Simulation summary

According to DFT-PBEsol, PtRuMoTa (Ama2) (remark: without LO-TO splitting) has a top optical phonon of 282 cm⁻¹.
At the DFT (r2SCAN) level, Cd₂PbS₃ (Imm2) (remark: without LO-TO splitting) shows a top optical phonon of 286 cm⁻¹.
At the DFT (r2SCAN) level, CaSr₂BaO₄ (Cmmm) (-2.4% equibiaxial strain in (001)) (remark: without LO-TO splitting) shows a top optical phonon of 450 cm⁻¹.
According to DFT-PBEsol, Ga5NP3As (R3m) (remark: without LO-TO splitting) has a top optical phonon of 579 cm⁻¹.
According to DFT (r2SCAN), Cd₂PbSe₃ (Imm2) (using the PbCd₂S₃ cell parameters) (remark: without LO-TO splitting) has a top optical phonon of 221 cm⁻¹.
At the DFT (r2SCAN) level, GeTe₂ (Pbcn) (remark: without LO-TO splitting) shows a top optical phonon of 163 cm⁻¹.
At the PET-OMat-S (machine-learned potential) level, HgKNaTe (F-43m) (remark: without LO-TO splitting) shows a top optical phonon of 126 cm⁻¹.
According to PET-OMAD-S (machine-learned potential), In3AlAs4 (P3m1) (remark: without LO-TO splitting) has a top optical phonon of 339 cm⁻¹.
At the EAM (force field) level, Pt₃Ta₄ (P6/mmm) (remark: without LO-TO splitting) shows a top optical phonon of 209 cm⁻¹.
According to hybrid DFT (HSE06), Cr3Si-type SnMo₃ (-1% equibiaxial strain in (001)) (remark: without LO-TO splitting) has a top optical phonon of 262 cm⁻¹.
According to hybrid DFT (HSE06), SnRuCa (P4/nmm) (remark: without LO-TO splitting) has a top optical phonon of 233 cm⁻¹.
According to DFT (r2SCAN), AgInTe2 (R3m) (remark: without LO-TO splitting) has a top optical phonon of 186 cm⁻¹. As measured, AgInTe2 (I-42d) has a highest zone-centre phonon of 168 cm⁻¹ (far-infrared reflectivity).
At the PET-OMat-S (machine-learned potential) level, Pt₃Rb₂Se₄ (Fmmm) (remark: without LO-TO splitting) shows a top optical phonon of 227 cm⁻¹.
According to PBEsol0+SOC, Cd₂RbCsP₂ (P4mm) (+1.6% equibiaxial strain in (001)) (remark: without LO-TO splitting) has a top optical phonon of 250 cm⁻¹.
According to DFT (r2SCAN), MoAs₂ (C2/m) (+0.8% equibiaxial strain in (001)) (remark: without LO-TO splitting) has a top optical phonon of 295 cm⁻¹.
At the BLYP+D3 level, SrInP (P3m1) (remark: without LO-TO splitting) shows a top optical phonon of 218 cm⁻¹.
According to DFT-PBEsol, GaAg₂Sr (R-3m) (remark: without LO-TO splitting) has a top optical phonon of 175 cm⁻¹.
At the DFT (LDA) level, Ru₂NbTi (Fm-3m) (remark: without LO-TO splitting) shows a top optical phonon of 218 cm⁻¹.
At the DFT (r2SCAN) level, Sn₄Se₅ (I4/m) (using the Sn₄S₅ cell parameters) (remark: without LO-TO splitting) shows a top optical phonon of 168 cm⁻¹.
According to SevenNet-l3i5 (machine-learned potential), CdAg₂SiTe₄ (I-42m) (using the Ag₂ZnSiTe₄ cell parameters) (remark: without LO-TO splitting) has a top optical phonon of 351 cm⁻¹.
At the DFT (r2SCAN) level, wolframite-type NbScO₄ (P2/c) (ε_[001] = -1%, uniaxial) (remark: without LO-TO splitting) shows a top optical phonon of 822 cm⁻¹.
At the GFN1-xTB (tight binding) level, AlGaIn₃As₅ (R3m) (remark: without LO-TO splitting) shows a top optical phonon of 321 cm⁻¹.
At the hybrid DFT (HSE06) level, Cr₂HfSiC₄ (P3m1) (remark: without LO-TO splitting) shows a top optical phonon of 745 cm⁻¹.
At the DFT (r2SCAN) level, Ca₅B₃O₉F (Cm) (ε_[010] = -0.75%, uniaxial) (remark: without LO-TO splitting) shows a top optical phonon of 1346 cm⁻¹.
At the PET-OMAD-S (machine-learned potential) level, NiMoTi₂ (P4/mmm) (remark: without LO-TO splitting) shows a top optical phonon of 297 cm⁻¹.
According to DFT (r2SCAN), InRb₂CsBr₄ (P2/m) (ε_[010] = +2.4%, uniaxial) (remark: without LO-TO splitting) has a top optical phonon of 102 cm⁻¹.
At the HSE12 level, Al₃CuNiPt (P4mm) (remark: without LO-TO splitting) shows a top optical phonon of 376 cm⁻¹.
At the DFT (r2SCAN) level, Ca4PbTe5 (I4/mmm) (at 0.5 GPa) (remark: without LO-TO splitting) shows a top optical phonon of 190 cm⁻¹.
At the DFT (r2SCAN) level, C16 Zr2Ni (I4/mcm) (+0.75% uniaxial strain along [110]) (remark: without LO-TO splitting) shows a top optical phonon of 208 cm⁻¹.
At the DFT-PBEsol level, Ni₂Ti (Cmcm) (ε_[010] = +2%, uniaxial) (remark: without LO-TO splitting) shows a top optical phonon of 281 cm⁻¹.
According to DFT-PBEsol, Al₇Ru (P-1) (remark: without LO-TO splitting) has a top optical phonon of 380 cm⁻¹.
According to PET-OMAD-S (machine-learned potential), MgBeGe2As4 (I-4) (remark: without LO-TO splitting) has a top optical phonon of 486 cm⁻¹.